Calculated properties

formula, space group, case, measured, theory, result
Co4GeSi, P-6m2, -, -, PW91, calculated Eg 0.00 eV
MgSnO2, Imma, uniaxial strain ε = +0.5% along [010], -, r2SCAN+rVV10, calculated Eg 1.95 eV
RbCuTiN2, P-4m2, uniaxial strain ε = -1.5% along [100], -, DFT (r2SCAN), unit-cell edge length c 6.516 Å; density 4.496 g/cm^3; nearest-neighbor distance averaged over all atoms 2.192 Å; min. Rb–1NN distance 2.918 Å; longest Rb–neighbour distance in the first coordination sphere 3.609 Å; average lateral strain 0.403 %
aluminum oxychloride, Pmmn, uniaxial strain ε = +2% along [100], "AlOCl (Pmmn): a = 3.61, b = 3.62, c = 7.67 Å (diffraction, on the paper's own axes); unstrained AlOCl (Pmmn): density = 2.6 g/cm³ (powder, X-ray density, X-ray diffraction)", PBE+D3(BJ), lattice parameter along the a axis 3.212 Å; unit-cell edge length b 3.611 Å; unit-cell edge length c 7.800 Å; density 2.879 g/cm^3; nearest-neighbor distance averaged over all atoms 2.011 Å; min. O–1NN distance 1.860 Å